First-principles data

| Crystal | Space group | System | Functional | Remark | Result | measured |
|---|---|---|---|---|---|---|
| In2N6Sc3Y | P3m1 | (10-10) in-plane biaxial strain of +4.5% | HISS | without LO-TO splitting | ω_max(Γ) 655 1/cm | - |
| AlRu3Ti4 | Pmmm | - | MS0 | - | near-Fermi-level density of states (DOS, window half-width ≈ 0.2 eV) 0.434 states/eV per atom | - |
| ZrAg5Sb | P4/mmm | - | PET-MAD-S 1.6 (machine-learned potential) | - | wavenumber of the lowest-lying optical phonon at the Brillouin zone centre (negative if imaginary) 47.31 1/cm | - |
| PRuY | P-62m | - | r2SCAN | - | phonon-limited basal-plane resistivity at 300 K 258.5 μΩ·cm; electron-phonon mass enhancement parameter λ 0.389; mean free path of electrons at 300 K 6.227 nm | - |
| BaSrIn4O8 | P-31m | - | PBEsol | - | conduction-band effective mass 0.26 m₀ | - |
| hexagonal-diamond Ge | P6_3/mmc | -2% [1-100] uniaxial strain | GFN1-xTB (tight binding) | - | ΔE vs. the undeformed cell 2.874 meV per atom; σ_uniaxial (tensile > 0) -1.836 GPa | - |
| Co3GaSc2 | R-3m | +1% [1-100] uniaxial strain | PET-OMat-S (machine-learned potential) | - | wavenumber of the lowest-lying optical phonon at the Brillouin zone centre (negative if imaginary) 95.93 1/cm | - |
| Al4As3BSb2 | R3m | at a pressure of 1 GPa | PBE0 | - | calculated minimum vertical band gap 0.511 eV | - |
| LaRh2PdB | P4/mmm | - | HSE12 | - | calculated band-gap energy 0.0 eV | - |
| Al4HgSSb4 | R3m | - | HSE06 | - | calculated minimum vertical band gap 1.001 eV; hole effective mass (harmonic mean over directions) 0.210 m₀ | - |
| MgSe3Te2Zn4 | R3m | (0001) in-plane biaxial strain of +2% | PET-OMat-S (machine-learned potential) | - | volume per atom 28 Å³ per atom | - |
| CdPb3S6Sn2 | Pm | at a pressure of 6 GPa | SOGGA | - | volume per atom 22 Å³ per atom | - |
| CdI2-type GeI2 | P-3m1 | +0.75% biaxial strain in the (0001) plane | LDA | without LO-TO splitting | ω_max(Γ) 177 1/cm | - |
| Br3ClGe2Sc4 | Cm | - | rev-vdW-DF2 | - | volume per atom 24 Å³ per atom | - |
| Ir3Nb2 | Immm | - | r2SCAN | - | near-Fermi-level density of states (DOS, window half-width ≈ 0.2 eV) 0.836 states/eV per atom | - |
| hexagonal diamond Si | P63/mmc | +1.5% biaxial strain in the (0001) plane | rMS-RPBEl | - | volume per atom 21 Å³ per atom | unstrained Si (Fd-3m): volume 20.02 Å³/atom (diffraction) |
| Cs4Cu4Te3Se | Cm | - | HSE06 | - | calculated band-gap energy 2.6 eV | - |
| BaTe3Zr | Cmmm | - | HSE06 | without LO-TO splitting | ω_max(Γ) 196 1/cm | - |
| O2Sn | P2_1/c | - | DD-r²SCANH | - | calculated minimum vertical band gap 3.686 eV | O2Sn (P42/mnm): band gap 3.6 eV (300 K, optical) |
| CdPt3 | Cmmm | using the Pt3In cell parameters | rev-vdW-DF2 | - | near-Fermi-level density of states (DOS, window half-width ≈ 0.2 eV) 0.800 states/eV per atom; ⟨v_F⟩ 4.274 10⁵ m/s | - |
| Au4BiSbSn2 | I4/mmm | - | HSE06 | - | calculated band-gap energy 0.0 eV | - |
| In2Ga4PBi5 | P3m1 | - | SevenNet-l3i5+D3(BJ) (machine-learned potential) | - | volume per atom 32 Å³ per atom | - |
| Ga3InN4 | P-4m2 | +2.25% [100] uniaxial strain | vdW-DF-C09 | - | calculated minimum vertical band gap 0.813 eV | In0.25Ga0.75N (alloy, wurtzite, P63mc): band gap 2.71 eV (film, spectroscopic ellipsometry) |
| AlAs5Ga3In | R3m | - | PBEsol | - | ΔE_f -0.3 eV atom⁻¹ | - |